crystal	space group	system	method	remark	result	experiment
Ti2CF2	R-3m, rhombohedral	-	r2SCAN+rVV10	-	energy barrier for interlayer sliding 3.26 meV/Å^2; sliding energy barrier (higher value if there are two interlayer gaps) 3.26 meV/Å^2	-
PbSn(BO3)2	R-3, rhombohedral	-	r2SCAN	-	crystallographic density D_x 6.08 g/cm3; formation energy with respect to competing phases -2 meV per atom; cohesive energy E_c 5.70 eV/atom	-
Cs2Zr11Al3Bi2	I4/mmm, tetragonal	-	r2SCAN	-	mean atomic volume 29.6 Å3/atom	-
vanadium pentoxide	Pmmn, orthorhombic	-	HSE06	-	formation energy from the elements -2.35 eV/atom	formation enthalpy -373 kcal/mol, or -2.31 eV/atom (298 K)
Cu4Ga3AlTe8	P-4m2, tetragonal	-	r2SCAN+rVV10	-	mean atomic volume 27.0 Å3/atom	-
(321) tetragonal silver(II) oxide surface	-	-	r2SCAN	may be polar	surface energy 0.92 J m⁻²	-
Rb2NaCa4CuI12	C2/m, monoclinic	-	r2SCAN	-	shear modulus of elasticity 6 GPa; elastic modulus 16 GPa	-
KBiO3	R-3	(0001) surface	r2SCAN	-	ionization potential 4.71 eV	-
Cs2ZrW3O12	P4_332, cubic	-	HSE06	-	computed E_g 4.48 eV	CsZr0.5W1.5O6 (alloy, Fd-3m): band gap 3.5 eV (diffuse reflectance)
Ba26EuGe12O3	I4/m, tetragonal	-	r2SCAN	-	computed E_g 0.00 eV	-
CsNb18V12Mo2Cr15Si8Te2	P-6m2, hexagonal	-	r2SCAN	-	mean atomic volume 15.5 Å3/atom	-
Rb5Ba3WSb3O16	P1	neutral O vacancy, O-rich	r2SCAN	-	ΔE_f 2.17 eV	-
PbTiI6	P-3m1, trigonal	-	r2SCAN	-	formation energy from the elements -0.83 eV/atom	-
HfNb5S8	Pm, monoclinic	-	r2SCAN	-	shear modulus of elasticity 56 GPa; elastic modulus 138 GPa	-
Ge5S6	F-43m	-	HSE06	-	computed direct band gap 2.48 eV; computed energy gap including spin-orbit interaction 2.45 eV; crystallographic density D_x 3.06 g/cm3; formation energy with respect to competing phases 28 meV per atom	-
pyrochlore Y2Ti2O7	Fd-3m	-	PBEsol	-	crystallographic density D_x 5.05 g/cm3; formation energy with respect to competing phases 17 meV per atom	density 5030 kg/m³